DFT results

- BaTh(BO3)2 (R-3c): HSE06 calculated energy band gap 6.10 eV
- CaAlGeH (R-3m): HSE06 calculated energy band gap 0.58 eV
- lutetium oxybromide (R-3m): PBE calculated energy band gap 3.83 eV
- SrMnSb2 (Pnma): r2SCAN calculated energy band gap 0.00 eV
- LaBiO3 (R3c): HSE06 calculated energy band gap 4.48 eV
- KNaGeF6 (P4/nmm): r2SCAN calculated energy band gap 7.13 eV
- RhSeI (P3m1): HSE06 calculated energy band gap 0.83 eV
- Ruddlesden-Popper Ba2PbO4 (I4/mmm): r2SCANh calculated energy band gap 2.47 eV; vs lab value: optical gap 1.45 eV (from a Tauc plot, at an unstated temperature, by diffuse reflectance, on a powder)
- Tl2NiF6 (Fm-3m): r2SCAN calculated energy band gap 1.21 eV
- SrFe2O3Cl2 (Immm): r2SCAN+U calculated energy band gap 1.62 eV
- CaBe4CN2 (R-3m): HSE06 calculated energy band gap 1.86 eV
- RbYS2 (R-3m): DD-r2SCANH with spin-orbit coupling calculated energy band gap 4.01 eV; vs lab value: RbYS2 (R-3m): band gap 4.04 eV (doped, band edge in photoluminescence excitation)
- Re6CoB2 (Pbcn): r2SCAN calculated energy band gap 0.00 eV
- SiO2N (Imma): GW (G0W0@r2SCAN) calculated energy band gap 10.39 eV
- perovskite calcium manganite (Pnma): HSE06 calculated energy band gap 2.59 eV; vs lab value: band gap 1.55 eV (onset of optical conductivity)
- Tl2LuYO4 (P2/m): HSE06+D3 calculated energy band gap 2.59 eV